DFT results

Q: What does MACE-MPA-0+D3(BJ) (machine-learned potential) give for Ti$_3$ZrO$_8$ (Cm) ((100) plane strained biaxially by -1%)?
A: The V/N is 12.8 A^3/atom.

Q: What does SevenNet-0 (machine-learned potential) give for GaAgCaSb$_2$ (P3m1) ((10$\bar{1}$0) plane strained biaxially by -0.5%)?
A: The V/N is 27.7 A^3/atom.

Task: estimate the rigid-ion Morse (force field) result for ZrAl$_2$SrO$_6$ (P4/mmm) (at 2 GPa).
Answer: V/N 10.1 A^3/atom

Q: What does PBEsol give for La2ScAlO6 (C2/m) (+3% biaxial strain in the (100) plane)?
A: The V/N is 12.4 A^3/atom.

Task: estimate the PBEsol result for SnSi7Ge8 (P-4m2) (at 2 GPa).
Answer: V/N 21.5 A^3/atom

Measurements on CrO2 (P42/mnm) find a volume of 9.50 Å³/atom (diffraction).
Task: estimate the PBE result for CrO$_2$ (chromium(IV) oxide) (P4$_2$nm) (remark: not the ground state).
Answer: V/N 9.6 A^3/atom

Measurements on unstrained ScN (Fm-3m) find a volume of 10.94 Å³/atom (diffraction).
Q: What does PBEsol give for rock salt scandium(III) nitride ((001) plane strained biaxially by -1.5%)?
A: The V/N is 10.9 A^3/atom.

Task: estimate the PBE result for AlGaP$_2$ (P3m1) ([0001] axis strained uniaxially by -0.8%).
Answer: V/N 20.8 A^3/atom